Compound, Symmetry, System, Functional, Result, experiment
BaNiIn, P-6m2, -, r²SCAN, crystallographic density Dx 5.962 g/cm³; average distance from each atom to its closest neighbor 2.924 angstrom; length of lattice vector a 4.490 angstrom; cell length c 4.959 angstrom; average In-site bond length (3 nearest neighbors) 2.592 angstrom, -
Ba2SrWO6, Fm-3m, -, r²SCAN, crystallographic density Dx 6.680 g/cm³; average distance from each atom to its closest neighbor 2.194 angstrom; length of lattice vector a 8.611 angstrom; average W-site bond length (6 nearest neighbors) 1.921 angstrom, -
Cd2STe, R-3m, at 2 gigapascals, r²SCAN+rVV10, crystallographic density Dx 6.924 g/cm³; average distance from each atom to its closest neighbor 2.799 angstrom; first-shell ⟨d⟩ at the Cd site 2.816 angstrom, -
AlTe, Fm-3m, +0.75% uniaxial strain along [001], r²SCAN, crystallographic density Dx 5.129 g/cm³; average distance from each atom to its closest neighbor 2.916 angstrom; distance from aluminum to the closest atom in its first coordination shell 2.916 angstrom; distance from aluminum to the furthest atom in its first coordination sphere 2.942 angstrom; ⟨ε⊥⟩ -0.154 %, -
Tl2Ag2SeTe, P-6m2, -, r²SCAN, crystallographic density Dx 8.097 g/cm³; average distance from each atom to its closest neighbor 2.947 angstrom; length of lattice vector a 4.682 angstrom; cell length c 8.979 angstrom; average Tl-site bond length (12 nearest neighbors) 3.515 angstrom, -
TaVSiC3, P3m1, -, r²SCAN, crystallographic density Dx 6.879 g/cm³; average distance from each atom to its closest neighbor 1.947 angstrom; length of lattice vector a 3.196 angstrom; cell length c 8.080 angstrom; average V-site bond length (4 nearest neighbors) 1.954 angstrom, -
zinc metasilicate (ZnSiO3), R-3c, -, r²SCAN, crystallographic density Dx 4.400 g/cm³; average distance from each atom to its closest neighbor 1.688 angstrom; length of lattice vector a 5.022 angstrom; cell length c 14.67 angstrom; average Si-site bond length (3 nearest neighbors) 1.582 angstrom, "ZnSiO3 (ilmenite, R-3): density = 5.253 g/cm³ (X-ray density, powder X-ray diffraction)"
Hg4SSe3, P-43m, -, r²SCAN, crystallographic density Dx 7.728 g/cm³; average distance from each atom to its closest neighbor 2.622 angstrom; length of lattice vector a 6.129 angstrom; average Hg-site bond length (4 nearest neighbors) 2.654 angstrom, -
Ge2W, I4/mmm, -, r²SCAN, crystallographic density Dx 12.10 g/cm³; average distance from each atom to its closest neighbor 2.669 angstrom; length of lattice vector a 3.324 angstrom; cell length c 8.178 angstrom; average Ge-site bond length (14 nearest neighbors) 2.894 angstrom, "density = 12.1 g/cm³ (MoSi2 type, X-ray density, Ge-rich limit of homogeneity range, X-ray powder diffraction), a = 3.32, c = 8.192 Å (β, C11b MoSi2-type, high-pressure synthesised phase)"
K2NaI2Br, Immm, -, HSE06, crystallographic density Dx 3.054 g/cm³; average distance from each atom to its closest neighbor 3.252 angstrom; length of lattice vector a 4.712 angstrom; unit-cell parameter b 6.970 angstrom; cell length c 14.40 angstrom; average distance d_avg from I to the 6 nearest atoms 3.439 angstrom, -
disilver telluride (Ag2Te), Cmcm, -, r²SCAN, crystallographic density Dx 7.113 g/cm³; average distance from each atom to its closest neighbor 2.711 angstrom; unit-cell parameter b 8.574 angstrom; cell length c 7.947 angstrom; average Te-site bond length (5 nearest neighbors) 2.743 angstrom, "Ag2Te (hessite, monoclinic, P21/c): density = 8.4 g/cm³ (specific gravity of mineral)"
zinc telluride (ZnTe), P4_2/mnm, -, r²SCAN, crystallographic density Dx 5.325 g/cm³; average distance from each atom to its closest neighbor 2.626 angstrom; length of lattice vector a 7.443 angstrom; cell length c 4.345 angstrom; average Te-site bond length (4 nearest neighbors) 2.653 angstrom, ZnTe (F-43m): density = 5.65 g/cm³
Mo3ZrSe8, P-3m1, -, r²SCAN+rVV10, crystallographic density Dx 6.514 g/cm³; average distance from each atom to its closest neighbor 2.580 angstrom; length of lattice vector a 3.459 angstrom; cell length c 24.87 angstrom; average Mo-site bond length (6 nearest neighbors) 2.562 angstrom, -
YIrH6, R-3m, -, r²SCAN, crystallographic density Dx 7.134 g/cm³; average distance from each atom to its closest neighbor 1.746 angstrom; length of lattice vector a 4.450 angstrom; cell length c 11.69 angstrom; average Ir-site bond length (6 nearest neighbors) 1.645 angstrom, -
L21 TiFe2Al, -, -, r²SCAN, crystallographic density Dx 6.375 g/cm³; average distance from each atom to its closest neighbor 2.508 angstrom; length of lattice vector a 5.793 angstrom; average Ti-site bond length (8 nearest neighbors) 2.508 angstrom, a = 5.879 Å
InGaB2P3Sb, Cm, -, r²SCAN, crystallographic density Dx 4.772 g/cm³; average distance from each atom to its closest neighbor 2.137 angstrom; length of lattice vector a 12.42 angstrom; unit-cell parameter b 3.612 angstrom; cell length c 6.619 angstrom; β angle of the conventional unit cell 99.39 degrees, -
VSn, I4/mmm, -, r²SCAN, crystallographic density Dx 7.410 g/cm³; average distance from each atom to its closest neighbor 2.686 angstrom; length of lattice vector a 3.194 angstrom; cell length c 14.91 angstrom; minimum pair distance r_min around Sn sites 2.837 angstrom, -
TaCuGaAl, Pmmm, -, r²SCAN, crystallographic density Dx 9.715 g/cm³; average distance from each atom to its closest neighbor 2.715 angstrom; length of lattice vector a 3.790 angstrom; unit-cell parameter b 3.888 angstrom; cell length c 3.958 angstrom; average Ta-site bond length (12 nearest neighbors) 2.743 angstrom, -
ZrAuAl, Amm2, -, r²SCAN, crystallographic density Dx 9.450 g/cm³; average distance d_avg from Zr to the 14 nearest atoms 3.065 angstrom, -
MgPb4Te4Se, C2/m, -, HSE06, crystallographic density Dx 7.541 g/cm³; average distance from each atom to its closest neighbor 3.060 angstrom; length of lattice vector a 14.87 angstrom; unit-cell parameter b 4.474 angstrom; cell length c 10.98 angstrom; β angle of the conventional unit cell 119.6 degrees, -
MgCd4Se5, I-4m2, -, r²SCAN, crystallographic density Dx 5.091 g/cm³; average distance from each atom to its closest neighbor 2.632 angstrom; length of lattice vector a 4.318 angstrom; cell length c 30.40 angstrom; average Se-site bond length (4 nearest neighbors) 2.641 angstrom, -
TiCu2Zn, Fm-3m, -, r²SCAN, crystallographic density Dx 7.642 g/cm³; average distance from each atom to its closest neighbor 2.569 angstrom; length of lattice vector a 5.933 angstrom; average Cu-site bond length (12 nearest neighbors) 2.702 angstrom, -
Hg5S3SeTe, R3m, -, r²SCAN, crystallographic density Dx 7.609 g/cm³; average distance from each atom to its closest neighbor 2.608 angstrom; length of lattice vector a 4.314 angstrom; cell length c 53.05 angstrom; average Hg-site bond length (4 nearest neighbors) 2.649 angstrom, -
SrPdF6, Fm-3m, ε_biax = +1% in the (001) plane, r²SCAN, crystallographic density Dx 3.154 g/cm³; average distance from each atom to its closest neighbor 1.971 angstrom; distance from fluorine to the closest atom in its first coordination shell 1.908 angstrom; distance from fluorine to the furthest atom in its first coordination sphere 1.915 angstrom; strain component in the direction normal to (001) -0.154 %, -
Ga2Sc2AlN5, R3m, -, r²SCAN, crystallographic density Dx 5.442 g/cm³; average distance from each atom to its closest neighbor 2.136 angstrom; length of lattice vector a 3.048 angstrom; cell length c 37.13 angstrom; average Ga-site bond length (6 nearest neighbors) 2.136 angstrom, -
Sn2In2Te5, Cm, -, r²SCAN, crystallographic density Dx 6.249 g/cm³; average distance from each atom to its closest neighbor 2.955 angstrom; length of lattice vector a 13.68 angstrom; unit-cell parameter b 6.262 angstrom; cell length c 9.628 angstrom; β angle of the conventional unit cell 134.6 degrees, -
Zr3Ni2Ga, P4/mmm, -, r²SCAN, crystallographic density Dx 7.455 g/cm³; average distance from each atom to its closest neighbor 2.779 angstrom; length of lattice vector a 3.113 angstrom; cell length c 10.59 angstrom; first-shell ⟨d⟩ at the Zr site 2.963 angstrom, -
MoCdInF6, P312, -, HSE06, crystallographic density Dx 4.239 g/cm³; average distance from each atom to its closest neighbor 2.163 angstrom; length of lattice vector a 5.855 angstrom; cell length c 5.769 angstrom; average Cd-site bond length (6 nearest neighbors) 2.255 angstrom, -
magnesium selenide (MgSe), P4/nmm, -, HSE06+D3, crystallographic density Dx 3.632 g/cm³; average distance from each atom to its closest neighbor 2.597 angstrom; length of lattice vector a 4.586 angstrom; average Se-site bond length (4 nearest neighbors) 2.597 angstrom, MgSe (cubic): density = 4.2 g/cm³
In3NbS4, I-43m, -, r²SCAN, crystallographic density Dx 4.255 g/cm³; average distance from each atom to its closest neighbor 2.591 angstrom; length of lattice vector a 7.614 angstrom; average In-site bond length (4 nearest neighbors) 3.110 angstrom, -
Au2Al2SeS3, P1, -, r²SCAN, crystallographic density Dx 6.557 g/cm³; average distance from each atom to its closest neighbor 2.354 angstrom; length of lattice vector a 3.614 angstrom; unit-cell parameter b 6.230 angstrom; cell length c 7.506 angstrom; average distance d_avg from S to the 4 nearest atoms 2.407 angstrom, -
CdZn2Se3, Imm2, -, r²SCAN, crystallographic density Dx 5.401 g/cm³; average distance from each atom to its closest neighbor 2.483 angstrom; length of lattice vector a 4.094 angstrom; unit-cell parameter b 12.34 angstrom; cell length c 5.844 angstrom; average Se-site bond length (4 nearest neighbors) 2.522 angstrom, -